Calculated properties

r2SCAN meta-GGA gives Na2SrCdSb2 [P-4m2] a calculated energy gap of 0.74 eV.

In the lab, VCoSi (Pnma) shows a = 5.941 Å (powder, Guinier X-ray diffraction, on the paper's own axes). r2SCAN meta-GGA gives VCoSi [Pnma] (+3% biaxial strain in the (010) plane) a unit-cell edge length a of 6.109 Å, a cell length b of 3.397 Å, a cell parameter along the c axis of 6.974 Å, a mass density of 6.330 g/cm^3, an average distance from each atom to its closest neighbor of 2.322 Å and a min. Si–1NN distance of 2.227 Å.